tetragonal SrPdSb (space group I4_1md, no. 109), sodium on the strontium site, substitution level 1/10 by PET-OMat-S (machine-learned potential) -> substitution energy 1.8 eV
trigonal NbTi2C3 (space group P-3m1, no. 164), (10-10)-oriented surface, 13.3 Å thick layer by HSEsol -> electronic DOS in a window of about ±0.2 eV centered on the Fermi energy 0.138 states/eV per atom
orthorhombic MgRh2Si (space group Cmcm, no. 63), (001)-oriented surface, 7.0 Å thick layer by PBEsol -> specific surface energy 2.2 J/m²
monoclinic Pb4SnS5 (space group C2/m, no. 12) by HISS+SOC -> calculated band gap 0.3 eV [measured: Pb0.8Sn0.2S (alloy, Pnma): band gap 1.22 eV (295 K, diffuse reflectance)]